Calculated properties

compound  symmetry  case  method  calculated band gap [eV]  lab value
hexagonal LaPt2Zn3 intermetallic  #191  -  PBEsol+SOC  0.00  -
tetragonal calcium molybdenum oxide (CaMoO4)  #125  -  B3PW91  4.84  CaMoO4 (I41/a): band gap 4.76 eV (single crystal, optical absorption edge)
Cr2Ge4SeTe5  C2/m  -  r2SCAN  0.00  -
Ga2BP2As  I-4m2  on the lattice of Al2BP2As  HSE06  1.23  -
orthorhombic cobalt nickel boride (CoNiB2)  #26  -  HSEsol  0.00  -
tetragonal Ca2Ir4ZnSn3 intermetallic  #115  -  r2SCAN  0.00  -
Fe4CoPd2Ni  I4/mmm  -1.2% biaxial strain in the (001) plane  HSE06  0.00  -
FePt2Zn  P4/mmm  +2.4% biaxial strain in the (001) plane  PBEsol+SOC  0.00  -